Relaxed structures from a DFT study of interstitial Ta in BeO (P63mc)

They can include metastable forms and reference structures, such as a clean host or a free molecule. Learned potentials proposed many of the starting structures, and made any amorphous part.

A periodic cell (Be112O112Ta, charge -3), relaxed in r2SCAN with forces of up to 0.36 eV/Å left:
225
Lattice="-1.3454 11.6517 -4.3705 -9.4179 6.991 4.3705 9.4179 -2.3303 8.741" pbc="T T T"
O -1.357 8.552 -2.708
O 0.002 10.884 -2.718
O -4.034 13.209 -2.672
O -2.601 10.92 -2.569
Be -1.307 10.096 -2.124
Be -2.667 12.46 -2.137
O -0.062 7.753 -0.553
O 1.299 10.136 -0.552
O -0.006 3.107 -0.523
O -1.346 5.434 -0.52
O -2.698 7.752 -0.496
O -4.045 10.09 -0.521
O -1.343 10.083 -0.498
O -5.391 12.444 -0.501
O -2.686 12.443 -0.511
O -6.721 14.77 -0.513
Be -0.017 1.549 -0.032
Be -1.347 3.879 0.003
Be -2.684 6.204 0.023
Be -0.007 6.22 0.007
Be -4.046 8.541 0.017
Be -1.368 8.533 0.039
Be -5.391 10.866 0.004
Be -2.698 10.861 -0.006
Be -0.016 10.893 0.03
Be -6.735 13.214 0.014
Be -4.034 13.202 0.002
Be -8.075 15.546 0.008
Be -5.37 15.537 0.037
Be 1.23 8.572 0.059
O 3.276 8.857 1.497
O 1.342 3.901 1.648
O 2.717 6.201 1.633
O 1.012 8.656 1.599
O -2.711 10.84 1.624
O -5.39 10.858 1.645
O 2.509 11.061 1.623
O -6.734 13.215 1.642
O -4.031 13.153 1.602
O -1.341 13.22 1.617
O -8.086 15.553 1.638
O 0.003 1.575 1.654
O -4.03 3.882 1.672
O -1.345 3.886 1.662
O -5.345 6.204 1.674
O -2.693 6.198 1.671
O -0.011 6.211 1.653
O -6.709 8.543 1.673
O -4.061 8.534 1.665
O -1.45 8.524 1.668
O -8.065 10.907 1.669
O -0.082 10.934 1.658
O -9.412 13.221 1.658
O -5.358 15.535 1.688
Be 1.323 10.109 2.146
Be -5.394 12.416 2.144
Be -2.646 12.385 2.127
Be 1.341 0.788 2.185
Be -2.686 3.112 2.2
Be 0.01 3.122 2.176
Be 2.687 3.116 2.183
Be -4.023 5.426 2.208
Be -1.338 5.439 2.192
Be 1.363 5.47 2.176
Be 4.119 5.472 2.188
Be -5.392 7.766 2.197
Be -2.731 7.757 2.205
Be -0.068 7.786 2.193
Be -6.74 10.096 2.188
Be -4.046 10.088 2.186
Be -1.357 10.079 2.181
Be -8.074 12.437 2.194
Be 0.005 12.445 2.182
Be -3.965 14.709 2.171
Be -9.425 14.766 2.191
Be -6.739 14.768 2.177
Be -8.075 17.109 2.194
Be 4.24 9.89 2.296
Be 3.104 7.637 2.464
Be 5.214 7.891 3.15
O -2.528 12.247 3.739
O -3.619 14.421 3.653
O 1.333 0.798 3.831
O 3.992 0.884 3.816
O -2.687 3.114 3.847
O 0.007 3.123 3.822
O 2.675 3.141 3.833
O 5.374 3.154 3.843
O -6.717 5.436 3.841
O -1.343 5.443 3.834
O 1.357 5.455 3.836
O -8.08 7.761 3.843
O -5.393 7.767 3.838
O -2.711 7.754 3.848
O -1.31 10.03 3.834
O -6.738 10.094 3.838
O -4.035 10.082 3.839
O 1.349 10.09 3.85
O -8.082 12.431 3.84
O -5.398 12.396 3.763
O 0.06 12.405 3.838
O -6.852 14.761 3.772
O -4.034 5.43 3.854
O 4.048 5.432 3.893
O -0.02 7.747 3.851
O 2.646 7.763 3.995
O 4.004 10.108 3.957
Be -3.89 12.923 4.169
Be -1.284 13.173 4.33
Be -5.854 15.905 4.349
Be 3.956 -0.626 4.411
Be 0.006 1.57 4.365
Be 2.671 1.605 4.379
Be 5.406 1.566 4.366
Be -1.333 3.896 4.364
Be 1.351 3.91 4.361
Be 4.035 3.883 4.383
Be -8.062 6.217 4.371
Be -5.387 6.221 4.373
Be -2.691 6.217 4.387
Be 0.009 6.218 4.375
Be 2.692 6.199 4.443
Be -6.745 8.544 4.369
Be -4.048 8.535 4.386
Be -1.345 8.509 4.388
Be 1.302 8.549 4.383
Be -2.632 10.783 4.381
Be -8.081 10.878 4.369
Be -5.391 10.865 4.386
Be 0.019 10.851 4.363
Be 2.671 10.895 4.371
Be 5.38 10.876 4.405
Be -6.736 13.233 4.354
Be 5.392 6.121 4.522
O 5.422 7.754 4.531
Be 6.824 8.58 4.548
Be 3.926 8.603 4.593
Ta -4.372 14.869 5.588
O -3.928 12.776 5.753
O -2.291 15.57 5.787
O 2.651 1.632 6.025
O 5.369 1.602 6.034
O -1.311 3.899 5.977
O 1.363 3.918 5.998
O 4.034 3.889 6.045
O 6.744 3.881 6.036
O -5.409 6.238 5.988
O -2.688 6.224 6.008
O 0.021 6.22 6.013
O -4.053 8.537 6.011
O -1.328 8.517 6.021
O -6.75 8.552 6.012
O -5.402 10.832 6.029
O -2.626 10.769 6.032
O 0.019 10.859 6.027
O -1.299 13.164 6.002
O 1.367 13.2 6.037
O 6.701 -0.661 6.082
O 2.699 6.212 6.08
O 1.324 8.549 6.058
O 2.679 10.895 6.056
O 5.384 6.117 6.16
O 3.961 8.586 6.187
Be 6.723 0.805 6.544
Be 0.04 3.106 6.519
Be -4.046 5.498 6.544
Be -1.344 5.462 6.543
Be 5.389 7.76 6.536
Be -2.646 12.364 6.522
Be -1.262 14.733 6.536
Be 4.012 0.825 6.554
Be 2.689 3.133 6.567
Be 5.385 3.114 6.563
Be 8.084 3.102 6.561
Be 1.339 5.441 6.585
Be 4.025 5.41 6.628
Be 6.743 5.407 6.613
Be -5.395 7.792 6.558
Be -2.695 7.776 6.617
Be -0.01 7.759 6.582
Be 2.645 7.767 6.63
Be -4.031 10.084 6.561
Be -1.315 10.051 6.578
Be 1.345 10.096 6.574
Be 4.017 10.133 6.615
Be 0.02 12.408 6.552
Be 2.697 12.433 6.575
O 0.179 3.056 8.122
O -1.296 5.446 8.13
O -4.191 5.652 8.109
O 4.05 0.797 8.229
O 6.729 0.784 8.243
O 2.747 3.11 8.219
O 5.399 3.111 8.225
O 1.36 5.428 8.218
O -0.003 7.784 8.215
O -2.698 7.925 8.172
O -1.315 10.126 8.222
O 1.349 10.107 8.222
O -2.692 12.429 8.216
O 0.007 12.436 8.209
O -1.337 14.759 8.226
O 8.059 -1.594 8.271
O 4.025 5.427 8.259
O 2.665 7.76 8.258
Be -1.143 3.905 8.6
Be 2.718 1.556 8.748
Be -1.381 8.531 8.746
Be -2.677 10.865 8.741
Be -1.35 13.208 8.746
Be 5.392 1.551 8.751
Be 1.407 3.878 8.755
Be 4.061 3.876 8.769
Be -0.023 6.224 8.793
Be 2.672 6.206 8.781
Be 1.32 8.547 8.772
Be 0.003 10.882 8.752
Be -2.763 5.547 8.98
O 1.455 3.872 10.405
O 0.102 6.285 10.371
O -1.335 8.574 10.406
Be 2.731 3.103 10.939
Be 1.318 5.448 10.912
Be -0.01 7.743 10.917
Be -1.762 5.056 10.972

A periodic cell (Be52O52Ta, charge -2, net moment 1 μB), relaxed in r2SCAN with forces of up to 0.24 eV/Å left:
105
Lattice="6.7271 6.991 0 -2.6908 9.3213 0 4.0363 2.3303 8.741" pbc="T T T"
Be 1.245 8.575 0.04
Be 5.344 10.776 0.017
Be 2.609 11.01 0.016
Be 1.312 13.252 0.01
Ta 5.044 7.889 1.219
O 5.435 5.828 1.33
O 0.292 1.65 1.369
O 3.329 8.951 1.447
O 1.328 3.946 1.625
O 3.953 3.95 1.646
O -0.016 6.232 1.621
O 2.683 6.269 1.59
O -1.43 8.544 1.586
O 1.069 8.638 1.592
O -0.011 10.921 1.634
O 2.498 11.087 1.57
O 4.067 13.162 1.627
O 5.397 10.923 1.65
Be 2.656 3.14 2.139
Be 1.338 5.479 2.134
Be -0.071 7.795 2.131
Be 6.677 10.018 2.128
Be -1.337 10.104 2.103
Be 1.344 10.128 2.103
Be 2.641 12.484 2.137
Be 4.017 14.723 2.109
Be 4.067 5.525 2.152
Be 5.379 12.421 2.155
Be 4.353 9.818 2.335
Be 3.028 7.709 2.388
Be 5.167 7.891 3.123
O 2.673 3.122 3.811
O 1.341 5.465 3.809
O 4.028 5.452 3.842
O -0.063 7.783 3.8
O 8.039 7.783 3.79
O 1.336 10.11 3.793
O 6.739 10.106 3.847
O 5.377 12.435 3.812
O 2.677 12.462 3.801
O 3.995 14.766 3.796
O 2.623 7.792 3.931
O 4.016 10.134 3.907
Be 1.348 3.91 4.343
Be 4.026 3.895 4.318
Be 1.276 8.561 4.32
Be -0.004 10.872 4.292
Be 2.666 10.91 4.298
Be 4.031 13.211 4.32
Be 6.704 13.23 4.322
Be 5.334 15.549 4.321
Be 2.676 6.224 4.375
Be 5.382 10.897 4.371
Be 5.376 6.138 4.473
O 5.409 7.769 4.489
Be 3.91 8.623 4.538
Be 6.803 8.605 4.474
O 4.058 3.893 5.943
O 6.733 17.823 5.92
O 2.69 6.223 5.995
O 1.309 8.526 5.972
O 2.684 10.893 5.955
O 5.378 10.895 6
O 8.096 10.904 6.016
O 4.055 13.214 5.961
O 6.704 13.232 5.954
O 5.345 15.545 5.97
O 5.386 6.132 6.095
O 3.947 8.593 6.129
O 6.802 8.617 6.089
Be 2.748 3.065 6.476
Be 4.02 5.428 6.53
Be 5.381 7.774 6.49
Be 8.079 7.772 6.514
Be 1.375 10.071 6.459
Be 2.721 12.427 6.477
Be 5.381 12.447 6.527
Be 8.054 12.479 6.497
Be 6.695 14.784 6.516
Be 2.646 7.758 6.59
Be 4.016 10.137 6.569
Be 6.733 10.141 6.55
Be 4.041 14.741 6.57
O 9.797 9.831 7.971
O 4.037 5.453 8.121
O 8.044 7.771 8.113
O 6.609 10.134 8.135
O 2.831 12.407 8.088
O 7.965 12.618 8.08
O 8.191 16.953 8.067
O 6.729 5.448 8.201
O 2.691 7.713 8.208
O 5.375 7.776 8.171
O 4.014 10.093 8.178
O 5.383 12.464 8.154
O 6.685 14.845 8.153
Be 4.215 3.903 8.539
Be 9.528 8.309 8.497
Be 5.364 6.233 8.722
Be 4.02 8.533 8.711
Be 6.698 8.59 8.683
Be 2.693 10.864 8.679
Be 7.594 11.244 8.69
Be 4.067 13.219 8.74
Be 8.099 15.48 8.725

A periodic cell (Be112O112Ta, charge -2, net moment 1 μB), relaxed in r2SCAN with forces of up to 0.14 eV/Å left:
225
Lattice="-1.3454 11.6517 -4.3705 -9.4179 6.991 4.3705 9.4179 -2.3303 8.741" pbc="T T T"
O -1.366 8.552 -2.713
O 0.001 10.882 -2.722
O -4.032 13.211 -2.67
O -2.599 10.931 -2.574
Be -1.313 10.099 -2.126
Be -2.666 12.463 -2.129
O -0.069 7.753 -0.554
O 1.3 10.125 -0.556
O -0.006 3.113 -0.521
O -1.352 5.431 -0.523
O -2.705 7.751 -0.496
O -4.05 10.09 -0.525
O -1.348 10.081 -0.501
O -5.398 12.446 -0.5
O -2.688 12.446 -0.509
O -6.732 14.767 -0.52
Be -0.001 1.564 0.004
Be -1.35 3.883 0.009
Be -2.692 6.205 0.022
Be -0.013 6.221 0.006
Be -4.053 8.543 0.014
Be -1.375 8.532 0.036
Be -5.393 10.867 0
Be -2.703 10.861 -0.007
Be -0.022 10.888 0.03
Be -6.745 13.213 0.01
Be -4.039 13.203 0
Be -8.088 15.54 0
Be -5.382 15.537 0.024
Be 1.218 8.566 0.056
O 3.331 8.927 1.483
O 1.344 3.909 1.649
O 2.717 6.225 1.627
O 1.048 8.64 1.608
O -2.72 10.843 1.625
O -5.401 10.858 1.643
O 2.465 11.081 1.605
O -6.749 13.208 1.638
O -4.038 13.159 1.604
O -1.344 13.222 1.612
O -8.098 15.547 1.631
O 0.009 1.583 1.662
O -4.036 3.881 1.667
O -1.349 3.888 1.66
O -5.361 6.206 1.675
O -2.701 6.2 1.668
O -0.014 6.214 1.651
O -6.741 8.545 1.675
O -4.073 8.537 1.665
O -1.446 8.527 1.668
O -8.087 10.886 1.671
O -0.093 10.925 1.657
O -9.428 13.21 1.654
O -5.371 15.53 1.676
Be 1.319 10.113 2.145
Be -5.402 12.418 2.139
Be -2.652 12.389 2.118
Be -3.973 14.717 2.149
Be 1.344 0.786 2.188
Be -2.69 3.115 2.203
Be 0.011 3.13 2.181
Be 2.688 3.121 2.184
Be -4.032 5.427 2.202
Be -1.342 5.443 2.187
Be 1.362 5.481 2.173
Be 4.112 5.493 2.192
Be -5.401 7.766 2.196
Be -2.735 7.76 2.197
Be -0.063 7.789 2.191
Be -6.744 10.099 2.194
Be -4.054 10.092 2.184
Be -1.367 10.082 2.181
Be -8.087 12.435 2.193
Be 0 12.442 2.176
Be -9.437 14.763 2.187
Be -6.754 14.763 2.166
Be -8.083 17.101 2.188
Be 3.078 7.681 2.448
Be 4.341 9.825 2.373
Be 5.201 7.894 3.171
O -3.635 14.488 3.643
O -2.548 12.274 3.732
O 1.336 0.792 3.83
O 3.998 0.864 3.814
O -2.693 3.117 3.846
O 0.009 3.127 3.822
O 2.679 3.136 3.831
O 5.385 3.116 3.843
O -6.73 5.435 3.838
O -4.042 5.433 3.848
O -1.345 5.447 3.829
O 1.358 5.461 3.831
O -8.08 7.767 3.844
O -5.397 7.768 3.84
O -2.717 7.759 3.845
O -1.323 10.039 3.84
O -6.739 10.099 3.84
O -4.041 10.087 3.841
O 1.344 10.094 3.849
O -8.085 12.433 3.837
O -5.403 12.407 3.756
O 0.048 12.408 3.834
O -6.863 14.766 3.767
O 4.049 5.427 3.89
O -0.028 7.755 3.853
O 2.643 7.774 3.99
O 4.016 10.124 3.965
Be -3.908 12.961 4.154
Be -6.737 13.238 4.35
Be -1.293 13.175 4.321
Be -5.88 15.878 4.345
Be 3.94 -0.649 4.416
Be 0.006 1.57 4.361
Be 2.667 1.598 4.38
Be 5.375 1.558 4.378
Be -1.335 3.898 4.353
Be 1.353 3.913 4.357
Be 4.033 3.877 4.382
Be -8.07 6.216 4.371
Be -5.395 6.218 4.37
Be -2.696 6.215 4.368
Be 0.007 6.223 4.367
Be 2.692 6.206 4.436
Be -6.742 8.549 4.373
Be -4.051 8.538 4.382
Be -1.354 8.514 4.383
Be 1.296 8.555 4.383
Be -2.645 10.8 4.375
Be -8.078 10.887 4.374
Be -5.391 10.874 4.386
Be 0.012 10.854 4.361
Be 2.665 10.901 4.366
Be 5.388 10.881 4.424
Be 5.39 6.12 4.525
O 5.427 7.754 4.545
Be 6.823 8.591 4.543
Be 3.924 8.611 4.592
Ta -4.356 14.881 5.622
O -3.94 12.803 5.74
O -2.341 15.603 5.759
O 6.722 -0.703 6.043
O 2.643 1.64 6.023
O 5.368 1.585 6.031
O -1.311 3.905 5.967
O 1.362 3.924 5.996
O 4.035 3.884 6.041
O 6.735 3.877 6.034
O -5.408 6.23 5.992
O -2.698 6.218 5.998
O 0.013 6.223 6.011
O -4.046 8.533 6.024
O -1.349 8.512 6.037
O -6.745 8.553 6.014
O -5.4 10.839 6.031
O -2.638 10.783 6.03
O 0.002 10.862 6.029
O -1.319 13.178 5.993
O 1.354 13.203 6.033
O 2.693 6.212 6.077
O 1.313 8.549 6.061
O 2.671 10.893 6.052
O 5.379 6.113 6.16
O 3.953 8.59 6.186
Be 0.043 3.106 6.503
Be -4.056 5.472 6.527
Be -1.346 5.455 6.516
Be 5.386 7.763 6.527
Be -2.661 12.372 6.519
Be 0.005 12.416 6.547
Be -1.3 14.742 6.522
Be 3.991 0.821 6.556
Be 6.703 0.789 6.569
Be 2.685 3.136 6.564
Be 5.381 3.109 6.567
Be 8.07 3.101 6.565
Be 1.336 5.444 6.575
Be 4.022 5.41 6.626
Be 6.736 5.408 6.614
Be -5.401 7.785 6.555
Be -2.703 7.758 6.577
Be -0.013 7.759 6.577
Be 2.642 7.768 6.627
Be -4.036 10.09 6.554
Be -1.328 10.056 6.569
Be 1.336 10.099 6.571
Be 4.011 10.135 6.617
Be 2.686 12.432 6.569
O 0.172 3.066 8.113
O -1.332 5.463 8.126
O -4.148 5.612 8.117
O 4.041 0.801 8.226
O 6.726 0.778 8.236
O 2.736 3.114 8.219
O 5.391 3.109 8.223
O 1.34 5.435 8.225
O -2.701 7.771 8.216
O -0.011 7.768 8.227
O -1.341 10.088 8.221
O 1.335 10.099 8.222
O -2.701 12.42 8.213
O -0.013 12.427 8.205
O -1.35 14.765 8.214
O 8.083 -1.566 8.265
O 4.013 5.428 8.259
O 2.659 7.759 8.257
Be -1.139 3.897 8.555
Be 2.707 1.557 8.745
Be -2.686 10.862 8.746
Be -0.01 10.874 8.749
Be -1.362 13.21 8.742
Be 5.381 1.552 8.752
Be 1.404 3.876 8.752
Be 4.053 3.877 8.77
Be -2.735 6.139 8.774
Be -0.02 6.213 8.77
Be 2.668 6.209 8.778
Be -1.365 8.528 8.761
Be 1.321 8.545 8.771
O 1.426 3.875 10.403
O 0.003 6.235 10.408
O -1.352 8.556 10.41
Be 2.714 3.102 10.937
Be -1.45 5.296 10.918
Be 1.321 5.434 10.927
Be -0.02 7.753 10.935

A periodic cell (Be52O52Ta, charge -5), relaxed in r2SCAN with forces of up to 0.41 eV/Å left:
105
Lattice="6.7271 6.991 0 -2.6908 9.3213 0 4.0363 2.3303 8.741" pbc="T T T"
Be 1.215 8.582 0.01
Be 3.584 8.852 0.03
Be 0.025 10.908 0.004
Be 1.287 13.275 0.015
Be 3.211 6.658 0.236
Be 5.292 10.186 0.218
Ta 5.137 7.885 1.203
O 0.457 1.623 1.326
O 5.534 5.77 1.318
O 2.507 11.118 1.546
O 1.324 3.932 1.614
O 3.951 3.974 1.631
O -0.058 6.238 1.621
O -1.4 8.529 1.585
O 1.041 8.664 1.554
O 3.315 8.966 1.555
O 0.051 10.932 1.645
O 4.07 13.157 1.636
O 2.501 6.219 1.681
O 5.38 10.977 1.692
Be 2.644 3.179 2.105
Be 1.265 5.424 2.111
Be 4.101 5.778 2.1
Be -0.052 7.779 2.101
Be 6.452 9.79 2.145
Be -1.275 10.086 2.101
Be 1.389 10.127 2.071
Be 5.371 12.433 2.129
Be 2.623 12.524 2.101
Be 4.052 14.72 2.112
Be 3.092 7.613 2.303
Be 4.378 9.82 2.301
Be 5.256 7.854 3.132
O 2.671 3.126 3.807
O 1.308 5.445 3.843
O -0.046 7.78 3.79
O 8.062 7.778 3.801
O 1.352 10.108 3.78
O 5.371 12.444 3.826
O 2.675 12.466 3.791
O 4.013 14.76 3.808
O 4.027 5.46 3.857
O 2.649 7.781 3.907
O 4.02 10.129 3.904
O 6.733 10.096 3.885
Be 1.335 3.902 4.343
Be 4.019 3.912 4.291
Be 1.306 8.553 4.295
Be 0.006 10.879 4.281
Be 2.675 10.91 4.28
Be 4.029 13.211 4.315
Be 6.703 13.224 4.326
Be 5.348 15.546 4.319
Be 2.666 6.221 4.358
Be 5.379 10.895 4.36
Be 5.366 6.141 4.465
O 5.379 7.778 4.516
Be 3.916 8.611 4.525
Be 6.79 8.601 4.485
O 4.053 3.896 5.919
O 1.292 8.538 5.942
O 2.67 10.903 5.934
O 6.725 17.831 5.903
O 2.676 6.229 5.992
O 5.36 10.911 5.988
O 8.094 10.899 6.025
O 4.047 13.218 5.952
O 6.693 13.242 5.957
O 5.34 15.543 5.957
O 5.385 6.119 6.077
O 3.924 8.616 6.103
O 6.795 8.62 6.096
Be 2.752 3.071 6.482
Be 4.009 5.443 6.533
Be 8.059 7.775 6.525
Be 1.359 10.078 6.462
Be 2.71 12.432 6.471
Be 5.372 12.456 6.533
Be 8.051 12.481 6.527
Be 6.694 14.796 6.522
Be 2.64 7.773 6.622
Be 5.357 7.779 6.575
Be 3.999 10.136 6.564
Be 6.71 10.143 6.571
Be 4.026 14.748 6.578
O 9.853 9.831 7.947
O 8.165 16.981 8.046
O 4.043 5.429 8.093
O 5.25 7.722 8.129
O 8.052 7.737 8.085
O 6.527 10.203 8.114
O 2.854 12.4 8.06
O 5.361 12.498 8.14
O 7.913 12.603 8.081
O 6.672 14.854 8.139
O 6.716 5.45 8.191
O 2.649 7.821 8.164
O 3.989 10.112 8.155
Be 4.235 3.921 8.535
Be 9.473 8.333 8.526
Be 5.316 6.277 8.733
Be 3.993 8.493 8.679
Be 2.675 10.86 8.662
Be 6.658 13.348 8.738
Be 8.104 15.492 8.712

A periodic cell (Be112O112Ta, charge -5), relaxed in r2SCAN with forces of up to 0.30 eV/Å left:
225
Lattice="-1.3454 11.6517 -4.3705 -9.4179 6.991 4.3705 9.4179 -2.3303 8.741" pbc="T T T"
Ta -1.131 11.497 -3.983
O -4.041 13.228 -2.689
O -1.347 8.482 -2.547
O -2.668 10.922 -2.427
O -0.064 10.839 -2.206
Be -2.725 12.462 -2.07
Be -1.384 9.977 -2.005
O -0.074 3.492 -0.583
O -1.395 5.564 -0.527
O -2.744 7.779 -0.49
O 0.01 7.791 -0.476
O -4.066 10.076 -0.489
O 1.39 10.064 -0.456
O -5.352 12.388 -0.53
O -6.626 14.623 -0.532
O -1.4 10.046 -0.355
O -2.697 12.459 -0.441
Be -0.087 2.048 -0.164
Be -1.418 4.049 0
Be -2.736 6.267 0.013
Be -0.002 6.261 0.01
Be 1.359 8.54 0.033
Be -5.384 10.848 0.026
Be -0.009 10.845 -0.016
Be -2.721 10.856 0.048
Be 2.7 10.85 0.027
Be -6.696 13.143 0.008
Be -4.043 13.208 0.03
Be -7.984 15.414 0.002
Be -5.356 15.514 -0.004
Be -4.077 8.536 0.056
Be -1.377 8.515 0.059
O 1.349 3.902 1.648
O -5.307 6.204 1.574
O -6.704 8.596 1.613
O 4.008 8.565 1.642
O -8.08 10.918 1.621
O -5.366 10.895 1.645
O -4.032 3.886 1.662
O -1.361 3.925 1.663
O -2.684 6.221 1.667
O 0.007 6.219 1.667
O 2.701 6.222 1.653
O -4.048 8.537 1.689
O -1.349 8.517 1.705
O 1.347 8.531 1.681
O -2.707 10.866 1.681
O 0.009 10.852 1.654
O 2.69 10.873 1.676
O -9.421 13.211 1.651
O -6.716 13.199 1.659
O -4.05 13.222 1.651
O -1.35 13.204 1.66
O -8.063 15.504 1.677
O -5.376 15.53 1.654
O -0.028 1.62 1.754
Be 2.704 3.08 2.131
Be 0.026 12.41 2.144
Be -2.694 3.123 2.197
Be 0.005 3.153 2.206
Be -4.028 5.44 2.197
Be 1.364 5.441 2.18
Be 4.081 5.429 2.173
Be -1.344 5.465 2.199
Be -2.724 7.776 2.219
Be 0.001 7.767 2.209
Be 2.7 7.767 2.197
Be -6.746 10.1 2.237
Be -4.062 10.075 2.215
Be -1.35 10.094 2.196
Be 1.348 10.093 2.196
Be 4.053 10.114 2.194
Be -8.074 12.448 2.185
Be -5.381 12.42 2.209
Be -2.714 12.413 2.181
Be -9.435 14.756 2.211
Be -6.724 14.752 2.196
Be -4.035 14.761 2.192
Be -8.101 17.068 2.211
Be 1.407 0.784 2.337
Be -5.541 7.689 2.291
O -6.257 5.099 3.733
O -8.196 8.487 3.745
O 0.073 12.394 3.726
O 5.315 2.996 3.846
O -2.66 3.102 3.842
O 2.674 3.094 3.83
O -3.898 5.413 3.847
O 1.338 5.442 3.833
O 3.94 5.396 3.826
O -1.312 5.452 3.843
O 5.261 7.667 3.78
O 2.688 7.769 3.842
O -4.036 10.096 3.844
O -1.323 10.098 3.837
O 1.374 10.084 3.836
O 4.074 10.103 3.847
O -6.696 10.368 3.784
O -2.731 12.407 3.767
O -8.069 12.549 3.839
O -5.349 12.493 3.838
O -6.706 14.78 3.845
O -4.032 14.782 3.818
O 4.028 0.729 3.861
O 0 3.136 3.855
Be -7.432 6.035 3.882
O -5.26 7.727 3.91
O -2.654 7.775 3.862
O 0.018 7.769 3.851
Be 6.789 7.832 3.923
O 1.343 0.822 3.955
Be 4.024 3.855 4.342
Be -8.019 10.977 4.331
Be -1.329 13.109 4.292
Be 5.364 1.508 4.373
Be -0.005 1.575 4.415
Be 2.708 1.557 4.385
Be -1.338 3.899 4.374
Be 1.355 3.886 4.363
Be 5.315 6.086 4.366
Be -5.275 6.164 4.385
Be -2.648 6.229 4.386
Be 0.016 6.22 4.373
Be 2.678 6.21 4.364
Be -6.921 7.911 4.415
Be 1.364 8.544 4.376
Be 4.069 8.534 4.373
Be -4.029 8.558 4.408
Be -1.333 8.557 4.385
Be -5.379 10.899 4.36
Be -2.689 10.879 4.421
Be 0.009 10.88 4.386
Be 2.711 10.867 4.372
Be -6.698 13.233 4.369
Be -4.005 13.214 4.364
Be 1.342 13.195 4.352
Be -5.366 15.545 4.372
O -1.264 12.668 5.705
O 6.669 -0.711 6.019
O 2.719 1.558 6.008
O 5.359 1.558 6.023
O -1.35 3.89 6.004
O 1.348 3.881 6.005
O 4.033 3.891 6.002
O 6.694 3.867 6.036
O -2.681 6.204 6.029
O 0.01 6.208 6.007
O 2.694 6.211 6.011
O 5.367 6.22 6.034
O -1.325 8.499 6.022
O 1.386 8.504 6.016
O 4.061 8.54 6.021
O -2.718 10.699 5.997
O 0.083 10.737 6.021
O 2.723 10.842 6.013
O -5.373 10.869 6.025
O 1.373 13.144 5.956
O -4.034 13.229 5.973
O -2.793 15.692 5.952
O -5.373 6.17 6.058
O -6.718 8.503 6.094
O -4.042 8.493 6.052
Be -0.015 3.097 6.544
Be 2.704 3.103 6.535
Be 5.37 3.11 6.548
Be 8.049 3.154 6.547
Be 6.726 5.43 6.534
Be -1.355 10.093 6.535
Be 0.025 12.364 6.475
Be -4.038 14.769 6.484
Be 4.042 0.774 6.565
Be 6.713 0.816 6.557
Be -4.03 5.427 6.572
Be -1.338 5.442 6.554
Be 1.35 5.441 6.55
Be 4.038 5.443 6.559
Be -5.381 7.734 6.564
Be -2.685 7.762 6.559
Be 0.016 7.765 6.551
Be 2.717 7.753 6.561
Be 5.412 7.77 6.583
Be -4.027 10.066 6.564
Be 1.382 10.052 6.566
Be 4.053 10.087 6.563
Be 2.683 12.417 6.555
Be -2.535 12.658 6.689
Be -1.263 15.226 6.781
O -1.892 13.932 7.349
O -0.04 3.077 8.138
O 2.706 3.094 8.143
O 8.099 -1.154 8.179
O 4.057 0.767 8.2
O 6.685 0.883 8.22
O 5.365 3.123 8.193
O -4.015 5.438 8.217
O 1.332 5.449 8.158
O 4.013 5.437 8.19
O -1.343 5.454 8.162
O -2.686 7.76 8.205
O 0.005 7.794 8.172
O 2.689 7.768 8.193
O -1.348 10.091 8.197
O 1.364 10.084 8.21
O -2.988 12.181 8.2
O 0.071 12.419 8.172
Be 1.307 3.854 8.638
Be -0.933 13.76 8.593
Be 5.352 1.589 8.749
Be -1.335 3.908 8.742
Be 4.026 3.894 8.714
Be 1.347 8.547 8.737
Be -1.345 8.561 8.729
Be -2.747 10.814 8.73
Be -0.026 10.909 8.724
Be 6.74 -0.7 8.759
Be -2.669 6.22 8.758
Be -0.003 6.235 8.756
Be 2.664 6.207 8.771
O 1.305 3.789 10.146
O -0.124 6.362 10.297
O -1.391 8.613 10.37
Be 2.72 3.244 10.872
Be -1.307 5.542 10.941
Be -0.014 7.835 10.857
Be 1.609 5.155 11.245
